DFT results

| formula | symmetry | case | functional | result | expt. |
|---|---|---|---|---|---|
| Pb2KCs2Cl8 | P-1 | - | PET-MAD-S 1.6 (machine-learned potential) | bulk modulus K 9 GPa | - |
| AlCoSc3 | P6_3/mmc | - | DFT-r2SCAN | density 3.662 g/cc; mean nearest-neighbor separation 2.594 Å; cell parameter a 6.826 Å; c-axis length 4.962 Å; mean bond length between the Al site and its 12 nearest neighbours 3.240 Å | - |
| CH3SiNO | Pnma | at 2 GPa | r²SCAN+D4 | calculated band-gap energy 6.0 eV | - |
| PdTiGe | P-62m | +1.6% uniaxial strain along [0001] | vdW-DF3-opt2 | V/N 16 Å³ per atom | unstrained PdTiGe (P-62m): volume 15.52 Å³/atom (293 K, diffraction) |
| SbGaO2Se | P4mm | +0.75% biaxial strain in the (001) plane | DFT-HSE06 | cell parameter a 3.778 Å; c-axis length 5.788 Å; density 6.079 g/cc; mean nearest-neighbor separation 2.136 Å; shortest bond length from Ga to its first coordination sphere 2.021 Å; largest Ga–ligand distance in the first coordination shell 2.021 Å | - |
| CoGaGe | P4/nmm | -2.4% biaxial strain in the (001) plane | MACE-MPA-0 (machine-learned potential) | energy relative to the unstrained structure 11.34 meV/atom; direction-averaged in-plane stress σip (positive for tension) -5.529 GPa | - |
| Ga2NbHf2 | P4/mbm | - | DFT-PBEsol | bulk modulus K 146 GPa | - |
| TiAsTe4 | P2/m | - | BEEF-vdW | V/N 30 Å³ per atom | - |
| AsNi2GaO6 | R3 | on the lattice of SbNi2GaO6 | MACE-MPA-0 (machine-learned potential) | C44 24.34 GPa; Poisson's ratio (Voigt–Reuss–Hill average) 0.344; polycrystalline longitudinal sound velocity 5.198 km s⁻¹; aggregate shear-wave velocity VS 2.535 km s⁻¹; Debye characteristic temperature from elastic data 385.1 K | - |
| Pd5Hf | Cmmm | - | DFT-HSE06 | V/N 16 Å³ per atom | - |
| L12 triiron aluminide | Pm-3m | - | DFT-PBEsol | calculated band-gap energy 0.0 eV | Fe3Al (Fm-3m): band gap 0 eV (metallic, no gap) |
| mercuric selenide | P3_221 | +2.4% uniaxial strain along [1-100] | DFT-r2SCAN | energy relative to the unstrained structure 0.820 meV/atom; σ_uniaxial (tensile > 0) 0.413 GPa | - |